{"formula": "La2MnVO6", "sg": "R-3, No. 148", "xc": "r²SCAN+rVV10", "magnetization M [μB per atom]": 0.60}
{"formula": "BiPdO2I", "sg": "Cmcm, No. 63", "xc": "r²SCAN+rVV10", "magnetization M [μB per atom]": 0.00}
{"formula": "MgBeF4", "sg": "I41/amd", "xc": "PBE0", "magnetization M [μB per atom]": 0.00}
{"formula": "CaMnO2", "sg": "Fd-3m, No. 227", "xc": "r²SCAN+rVV10", "magnetization M [μB per atom]": 0.00}
{"formula": "PdNbS2", "sg": "Pmna, No. 53", "xc": "r²SCAN+rVV10", "magnetization M [μB per atom]": 0.00}
{"formula": "Fe4Mo7N12", "sg": "P1", "xc": "r²SCAN", "remark": "the magnetic order is undecided", "magnetization M [μB per atom]": 0.43}
{"formula": "SrNiSi3", "sg": "I4mm", "xc": "r²SCAN", "magnetization M [μB per atom]": 0.00}
{"formula": "Cu2BH3S4", "sg": "Cm, No. 8", "xc": "HSEsol", "magnetization M [μB per atom]": 0.00}
{"formula": "Nd2SiO4S", "sg": "P2/c", "xc": "GGA-PBE", "remark": "4f moments left out", "magnetization M [μB per atom]": 0.00}
{"formula": "(C2N4Cl2)(Cl2)", "sg": "P-1", "xc": "r²SCAN+D4", "magnetization M [μB per atom]": 0.00}
{"formula": "Ba2HfGeO6", "sg": "Fm-3m, No. 225", "xc": "r²SCAN", "magnetization M [μB per atom]": 0.00}
{"formula": "caesium hydride", "sg": "Pm-3m, No. 221", "xc": "r²SCAN+rVV10", "magnetization M [μB per atom]": 0.00}
{"formula": "Mn5O8", "sg": "F-43m, No. 216", "xc": "GGA-PBE", "magnetization M [μB per atom]": 0.38}
{"formula": "Sb2AsS2", "sg": "C2/m", "xc": "GGA-PBE", "magnetization M [μB per atom]": 0.00}
{"formula": "Pa2Ti", "sg": "P-3m1, No. 164", "xc": "optB86b-vdW", "magnetization M [μB per atom]": 0.00}
{"formula": "GdZn2In", "sg": "Pmma, No. 51", "xc": "r²SCAN", "magnetization M [μB per atom]": 0.00}
{"formula": "KGaGeS4", "sg": "Ama2", "xc": "r²SCAN", "magnetization M [μB per atom]": 0.00}
{"formula": "NaCrF3 perovskite", "xc": "r²SCAN", "magnetization M [μB per atom]": 0.00}
{"formula": "Li2V(PO4)F2", "sg": "P-1, No. 2", "xc": "r²SCAN+U", "remark": "the magnetic order is undecided", "magnetization M [μB per atom]": 0.20}
{"formula": "K2LiLuF6", "sg": "Fm-3m, No. 225", "xc": "r²SCAN+rVV10", "magnetization M [μB per atom]": 0.00}
{"formula": "Ba2CoF6", "sg": "Fm-3m, No. 225", "xc": "r²SCAN", "magnetization M [μB per atom]": 0.00}
{"formula": "CsRb2Au3Bi2", "sg": "R-3m, No. 166", "xc": "r²SCAN+rVV10", "magnetization M [μB per atom]": 0.00}
{"formula": "MAX-phase V2GeC", "xc": "r²SCAN", "magnetization M [μB per atom]": 0.00}
{"formula": "B20 rhodium monogermanide", "sg": "P213, No. 198", "xc": "GGA-PBE", "magnetization M [μB per atom]": 0.00}
{"formula": "pyrochlore Lu2V2O7", "measured": "net moment 0.176 μB/atom (at 5 K, by magnetisation measurements, on a polycrystal)", "xc": "PBE0", "magnetization M [μB per atom]": 0.18}
{"formula": "CdGaAlTe4", "sg": "I-4, No. 82", "xc": "r²SCAN", "magnetization M [μB per atom]": 0.00}
{"formula": "Ba2ScVO6", "sg": "Cmc21", "xc": "r²SCAN+rVV10", "magnetization M [μB per atom]": 0.00}
{"formula": "LuSI", "sg": "R-3m", "xc": "GGA-PBE", "magnetization M [μB per atom]": 0.00}
{"formula": "Ra2GdBiO6", "sg": "Fm-3m, No. 225", "xc": "r²SCAN", "remark": "the magnetic order is undecided", "magnetization M [μB per atom]": 0.00}
{"formula": "As8S14", "sg": "P-1, No. 2", "xc": "r²SCAN+rVV10", "magnetization M [μB per atom]": 0.00}
{"formula": "Na3YO3", "sg": "Pm-3m, No. 221", "xc": "r²SCAN", "magnetization M [μB per atom]": 0.00}
{"formula": "NbMnRh2", "sg": "Fm-3m", "xc": "r²SCAN", "magnetization M [μB per atom]": 1.28}